Computed values

Crystal; Symmetry; Case; Functional; Remark; Result; measured
orthorhombic In4S4TeSe; Imm2; -; r2SCAN+D3(BJ); doubtful; directionally averaged hole effective mass (harmonic mean) 3.022 m_0; -
rhombohedral CaY2GeO6; R-3; -; PBEsol; -; atomic volume 12.5 Å³/atom; -
trigonal CsPbInCl6; P312; -; r2SCAN+rVV10; doubtful; directionally averaged hole effective mass (harmonic mean) 7.407 m_0; -
Mo2CoP; Amm2; on the lattice of Ta2CoP; HSE06; -; calculated band gap E_g 0.00 eV; -
trigonal Sc3As2S; P-3m1; -; PBEsol; -; electronic density of states near the Fermi level (within about 0.2 eV) 0.297 states/eV per atom; -
orthorhombic ZrNbW2N4; Pmm2; -; PBEsol; -; elastic-constant Debye temperature T_D 601.0 K; -
Pb2SiS4; Ama2; -; PBEsol; -; "lowest optical-branch frequency at the BZ center (negative for an imaginary mode) 26.95 cm-1; average electronic part of the relative permittivity 9.158; directionally averaged long-wavelength refractive index 3.026"; -
cubic Rh2Sb; Fm-3m; -; LAK; -; E_form -0.42 eV/atom; -
tetragonal magnesium hydride; -; -; PBEsol; -; "elastic constant C33 133.6 GPa; elastic constant C44 36.69 GPa; Hill-averaged Poisson ratio 0.239; polycrystalline longitudinal sound velocity 8.122 km/s; S-wave velocity of the polycrystalline material 4.754 km/s; elastic-constant Debye temperature T_D 728.4 K"; -
tetragonal NbPd2; I4/mmm; -; r2SCAN; -; "electronic density of states near the Fermi level (within about 0.2 eV) 0.609 states/eV per atom; average band velocity magnitude at E_F 3.728 10⁵ m/s; direction-averaged ω_p 4.318 eV; bare in-plane plasma frequency ω_p,ab 4.200 eV; c-axis Drude plasma frequency 4.546 eV; direction-averaged ρλ 12.98 10⁻¹⁶ Ω m²"; -
NiSnGe; F-43m; -; MACE-MPA-0 (machine-learned potential); -; "highest phonon frequency at q = 0 for the cell used in the calculation 196.7 cm-1; energy relative to the composition-weighted average of NiSn2 and NiGe2 in their Fm-3m forms 15.74 meV/atom"; -
tetragonal Ba4PbO5; I4; +3% equibiaxial strain in (001); r2SCAN; -; strain along the (001) plane normal -2.031 %; -
orthorhombic nickel monosilicide; Pmmn; +3% shear, axes [010] and [100]; LDA; without LO-TO splitting; ω_max(Γ) 433 cm-1; NiSi (Pnma): highest zone-centre phonon 398 cm⁻¹ (film, Raman scattering at room temperature)
ZrAlZn; I4mm; -; RPA@r2SCAN; -; E_form -0.27 eV/atom; -
PdPtB2; I-4m2; at 4.5 GPa; PET-MAD-S 1.6 (machine-learned potential); without LO-TO splitting; ω_max(Γ) 934 cm-1; -
tetragonal barium peroxide; I4/mmm; -; WC; -; calculated band gap E_g 2.13 eV; -
rhombohedral Ca2Pd3Si; R-3m; -1% equibiaxial strain in (11-20); HSE06; -; calculated band gap E_g 0.00 eV; -
tetragonal CoPt4Zn; P4/mmm; -; HSE06; -; "electronic density of states near the Fermi level (within about 0.4 eV) 0.351 states/eV per atom; spin polarization around the Fermi energy -5.80 %; max. atomic spin moment m_s 2.461 μ_B"; -
Cd3Cu3S2Se4; P-3m1; -; PET-OMat-S (machine-learned potential); -; E_form -0.25 eV/atom; -
rhombohedral K4ZnBi2; R-3m; -; PBEsol; -; "Hill shear modulus 4.97 GPa; Young's modulus (Voigt–Reuss–Hill average) 13.13 GPa; elastic constant C11 22.20 GPa; elastic constant C12 7.10 GPa; elastic constant C13 5.26 GPa; elastic constant C33 30.29 GPa"; -
TiRh2Al; P4/mmm; -; HSE06; -; "electronic density of states near the Fermi level (within about 0.2 eV) 0.382 states/eV per atom; average band velocity magnitude at E_F 5.239 10⁵ m/s"; -
Ca6GeO8; Fm-3m; -; HSE06; -; calculated band gap E_g 4.37 eV; -
rhombohedral In3ScO6; R-3; -; HSE06; -; calculated band gap E_g 3.46 eV; -
rhombohedral CaWO3; R-3c; -; PBEsol; -; lowest optical-branch frequency at the BZ center (negative for an imaginary mode) 31.76 cm-1; -
Mg4VSbAs6; Cm; -; r2SCAN; -; "density 3.787 g/cm^3; average distance from each atom to its closest neighbor 2.484 angstrom; length of lattice vector a 7.353 angstrom; unit cell dimension b 12.54 angstrom; lattice parameter c 6.845 angstrom; conventional-cell β 90.47 degrees"; -
orthorhombic CsTlGeCl5Br; Imm2; -; LDA; without LO-TO splitting; ω_max(Γ) 297 cm-1; -
monoclinic Ca2O2Cl3; C2/m; -; HSE06; -; bulk elastic modulus 19 GPa; -
zinc-blende MgSe; F-43m; +0.8% biaxial strain in the (001) plane; PBEsol on HSE06 bands + spin-orbit coupling; -; "orientation-averaged electron mobility at 300 K 315.9 cm² V⁻¹ s⁻¹; average in-plane electron mobility at 300 K (strain plane) 315.5 cm² V⁻¹ s⁻¹; μ_e at 300 K (⊥ strained plane) 316.7 cm² V⁻¹ s⁻¹; hole mobility μ_h at 300 K (averaged over directions) 16.25 cm² V⁻¹ s⁻¹; average μ_h in the strain plane at 300 K 15.09 cm² V⁻¹ s⁻¹; out-of-plane hole mobility at 300 K (normal to the strain plane) 18.58 cm² V⁻¹ s⁻¹"; -
tetragonal Ba2ZrS2Se2; I4/mmm; -; PBEsol; -; "elastic constant C33 104.2 GPa; elastic constant C44 18.02 GPa; Hill-averaged Poisson ratio 0.287; polycrystalline longitudinal sound velocity 4.400 km/s; S-wave velocity of the polycrystalline material 2.403 km/s; elastic-constant Debye temperature T_D 262.1 K"; -
monoclinic MnHgCl2; C2/m; +2.4% equibiaxial strain in (010); PBEsol; -; "length of lattice vector a 6.300 angstrom; unit cell dimension b 3.544 angstrom; density 5.097 g/cm^3; average distance from each atom to its closest neighbor 2.751 angstrom; shortest Mn–neighbor distance in the first coordination shell 2.487 angstrom; longest Mn–X distance (X = first-shell neighbor) 2.523 angstrom"; -
ScInCdAl; Pmmm; -; PBEsol; -; bulk elastic modulus 78 GPa; -
Pd8SnGe; C2/m; -; HSE03; -; electronic density of states near the Fermi level (within about 0.2 eV) 0.318 states/eV per atom; -